Simulation summary

TASK predicts that cubic Rb₂KScF₆ has a TASK-calculated energy separation between the lowest direct gap and the fundamental gap of 0.00 eV. r2SCAN meta-GGA gives orthorhombic CsCuS₂ [Cmcm] (no spin) a density of 3.27 g/cm3 and a cohesion energy of 3.32 eV per atom. r²SCAN+rVV10 gives rhombohedral Li₃MoO₄(OH) [R3m] a density of 2.36 g/cm3 and a cohesion energy of 4.85 eV per atom. r2SCAN meta-GGA gives hexagonal MnHfS₂ [P6₃/mmc] a net spin moment of 0.00 μB per atom. r2SCAN meta-GGA gives Li2MgAl [Fm-3m] a net spin moment of 0.00 μB per atom. HSE06 hybrid DFT gives Ba2NdAlO5 [P21] a heat of formation of -3.07 eV per atom. r²SCAN+rVV10 predicts that Cs3VO(CO3)(O2)2 [Cm] has an average volume per atom of 18.3 Å³/atom. In experiments on Cs3VO(CO3)(O2)2 (Cm), the volume is 18.91 Å³/atom (296 K, diffraction). r2SCAN meta-GGA predicts that trigonal RbLu₂F₇ [P3̄1c] has a density of 5.73 g/cm3, a formation energy with respect to competing phases of 53 meV per atom and a cohesion energy of 5.65 eV per atom.